Simulation summary

The (11-20) surface of TaHfN$_2$ [P-6m2] (9.1 Å film) was studied in GGA-PBE, where its vacuum work function equals 4.1 eV.
Within AM05, Hg replacing Cu (4-fold site) in SnCu$_4$As$_{10}$ [R3m] (1 in 8) is found to have a calculated energy gap between occupied and unoccupied states of 0.000 eV.
Within PBE+D3(BJ), a nanosheet of ZnSn$_5$O$_6$ [Pmm2] (2 layers) (remark: doubtful) is found to have an EA of 3.0 eV.
ordered In$_{0.5}$Al$_{0.5}$P [I-4m2] was studied in r2SCAN0, where its calculated width of the largest electronic gap close to E$_F$ equals 2.819 eV and its calculated energy gap between occupied and unoccupied states equals 2.819 eV. As measured, In0.5Al0.5P (alloy, F-43m) has a smallest direct gap of 2.69 eV (film, 5 K).